First-principles data

Formula, Space group, Case, Functional, Remark, Result, expt.
Hg₂Te₃Zn, "C2, no. 5", -1% (001) biaxial strain, PBE, -, unit-cell edge length a 7.443 Å; cell parameter along the c axis 10.43 Å; crystal density 7.487 g cm⁻³; nearest-neighbor distance averaged over all atoms 2.708 Å; shortest center-to-vertex distance in the Zn coordination polyhedron 2.678 Å; maximum first-shell bond length around zinc 2.755 Å, -
ZnSe, P63mc, on the lattice of ZnS, PBEsol, -, ε(0) 8.6, unstrained ZnSe (F-43m): static permittivity 9.1 (clamped)
VS2, P-3m1, +1.2% biaxial strain in the (0001) plane, PBE+D3(BJ), -, unit-cell edge length a 3.176 Å; cell parameter along the c axis 5.573 Å; crystal density 3.925 g cm⁻³; nearest-neighbor distance averaged over all atoms 2.340 Å; shortest center-to-vertex distance in the V coordination polyhedron 2.340 Å; maximum first-shell bond length around vanadium 2.340 Å, "unstrained VS2 (P-3m1): a = 3.231, c = 5.709 Å (powder, 5 K, synchrotron X-ray diffraction)"
Sb2Sn2O7, Fd-3m, -, r2SCAN, -, atomic volume 13.2 Å³/atom, -
AlAsInP, "P3m1, no. 156", -, PBE, -, calculated energy band gap 0.63 eV, -
Al₂N₇Sc₄Y, "R3m, no. 160", pressurized to 16 GPa, PBE, -, volumetric strain -6.725 %, -
AsBi₃Ca₂Mg₄, "Cm, no. 8", [001] axis strained uniaxially by -1.2%, PBE, -, CBM effective mass 0.06 m_0, -
WMoS2Se2, P-6m2, +0.5% biaxial strain in the (0001) plane, PBE+D3(BJ), doubtful, ε_∞ (isotropic average) 13.36, -